* C2 Hf5 N3 (space group R-3m): PBE a 3.243 angstrom, lattice constant c 39.63 angstrom, density 13.22 g/cm³, mean nearest-neighbour distance 2.276 angstrom, minimum first-shell distance around Hf 2.262 angstrom, longest Hf–X distance (X = first-shell neighbor) 2.327 angstrom
* In2GaAlO6 (space group Cm), -1% biaxial strain in the (001) plane: PBEsol average volume per atom 11.4 A^3/atom
* Nb1 O6 Pb2 Ru1 (space group P4/mmm): PBE net magnetic moment μ 0.11 μB/atom
* Bi1 Ir2 Nb1 S8 (space group Pmn2<sub>1</sub>), +2% biaxial strain in the (001) plane: PET-MAD-S 1.6+D3(BJ) (machine-learned potential) average volume per atom 21.0 A^3/atom
* Au4 Na1 Sb2 (space group R-3m), on the lattice of NaPt4Sb2: PBE calculated E<sub>g</sub> 0.00 eV
* Bi1 Sb3 Te6 (space group R3m), +0.5% uniaxial strain along [1-100]: PBE+D3(BJ) avg. transverse strain ε<sub>T</sub> -0.167 %
* Mg2AsBr (space group R3m), at 6 GPa: PET-OMat-S (machine-learned potential) average volume per atom 24.7 A^3/atom
* N2 V1 W1 (space group Pmm2): PET-OMat-S (machine-learned potential) average volume per atom 9.5 A^3/atom
* Al4 As4 In3 P3 (space group R3m), -0.8% uniaxial strain along [0001]: LDA (remark: doubtful: it includes the strain energy of another functional's geometry) strain energy per atom -0.376 meV per atom
* cubic BaF2 (space group Fm-3m): HSE06 calculated minimum direct energy gap 8.599 eV; vs measured: smallest direct gap 11.0 eV (far-UV reflectance)
* HfPt2SSe5, sheet, -1% uniaxial strain along a shortest lattice vector: PBE a 3.691 angstrom, b lattice parameter 18.74 angstrom, mean nearest-neighbour distance 2.522 angstrom, thickness excluding van der Waals radii 3.217 angstrom, minimum first-shell distance around Hf 2.517 angstrom, longest Hf–X distance (X = first-shell neighbor) 2.765 angstrom
* C3 Nb1 W1 Zr1 (space group P3m1): MACE-MPA-0 (machine-learned potential) formation energy from the elements -0.46 eV per atom
* zinc-blende CuCl (space group F-43m), -2% uniaxial strain along [001]: GFN1-xTB (tight binding) calculated minimum direct energy gap 1.748 eV; vs measured: unstrained CuCl (F-43m): band gap 3.4 eV
* ordered ZnS<sub>0.5</sub>Se<sub>0.25</sub>Te<sub>0.25</sub> (space group P3m1), P3m1 order with 20% unlike pairs: HSE06@PBE calculated E<sub>g</sub> 1.08 eV
* Al1 K1 O6 Ru2 (space group Imm2), -0.5% biaxial strain in the (001) plane: r2SCAN average volume per atom 10.7 A^3/atom
* B20 RuGe (space group P2<sub>1</sub>3), +1.5% biaxial strain in the (001) plane: MACE-MPA-0+D3(BJ) (machine-learned potential) average volume per atom 14.4 A^3/atom
* ZrSnSe3Te, sheet: PET-OMAD-S (machine-learned potential) (remark: without LO-TO splitting) ω<sub>max</sub>(Γ) 248 cm⁻¹
* ferroelectric NaNO<sub>2</sub>, -3.6% biaxial strain in the (100) plane: PBEsol calculated E<sub>g</sub> 2.39 eV; vs measured: unstrained NaNO2 (Imm2): optical gap 3.22 eV (77 K, optical absorption onset)
* Cd1 Mn1 Te2 (space group Cm), +1.5% uniaxial strain along [010]: PBEsol (remark: doubtful) m<sub>h</sub>* (harmonic average over directions) 0.374 m_0
* Ni3Bi2S2 (space group C2/m): r2SCAN electronic density of states near the Fermi level (within about 0.4 eV) 0.342 states/eV per atom
* WPdGe2 (space group P21): LDA average volume per atom 15.0 A^3/atom
* ZrTaNbN3 (space group Imm2), +2.4% biaxial strain in the (001) plane, other dimensions held: PET-OMAD-S (machine-learned potential) strain energy per atom 22.96 meV per atom, direction-averaged in-plane stress σ<sub>ip</sub> (positive for tension) 13.49 GPa
* N2 Ta1 W1 (space group Pmm2): MACE-MPA-0 (machine-learned potential) (remark: without LO-TO splitting) ω<sub>max</sub>(Γ) 525 cm⁻¹
* Hf1 S2 Sb2 Sr1 (space group P4mm): r2SCAN (remark: without LO-TO splitting) ω<sub>max</sub>(Γ) 286 cm⁻¹
* Al2 Ga1 N2 P1 (space group P2<sub>1</sub>): WC (remark: doubtful) m<sub>h</sub>* (harmonic average over directions) 0.470 m_0
* Cd3 H4 O5 (space group P-3m1): rev-vdW-DF2 C33 67.48 GPa, C44 10.86 GPa, VRH Poisson's ratio 0.336
* Cr3 O6 Ti1 (space group R3): PET-OMat-S (machine-learned potential) (remark: without LO-TO splitting) ω<sub>max</sub>(Γ) 554 cm⁻¹
* Pt2S2SeTe (space group C2/m): r²SCAN+D3(BJ) average volume per atom 21.8 A^3/atom
* ordered W<sub>0.5</sub>Mo<sub>0.5</sub>O<sub>3</sub>, two-dimensional structure, -0.8% biaxial strain in its plane: PBE (remark: doubtful) ionization potential 8.10 eV
* SnSi4Ge5 (space group R3m), -1% biaxial strain in the (0001) plane: PBE a 4.000 angstrom, lattice constant c 49.86 angstrom, density 4.284 g/cm³, mean nearest-neighbour distance 2.437 angstrom, minimum first-shell distance around Sn 2.562 angstrom, longest Sn–X distance (X = first-shell neighbor) 2.671 angstrom
* O3 Si1 Zn1 (space group R32), +1.5% uniaxial strain along [11-20]: PBEsol a 4.903 angstrom, lattice constant c 12.75 angstrom, density 5.247 g/cm³, mean nearest-neighbour distance 1.834 angstrom, minimum first-shell distance around O 1.775 angstrom, longest O–X distance (X = first-shell neighbor) 1.955 angstrom; vs measured: unstrained O3 Si1 Zn1 (ilmenite, R-3): density 5.253 g/cm³ (X-ray density, powder X-ray diffraction)
* Al2 La1 O6 Y1 (space group R32), +1.2% uniaxial strain along [11-20]: r2SCAN uniaxial normal stress (compression negative) 3.929 GPa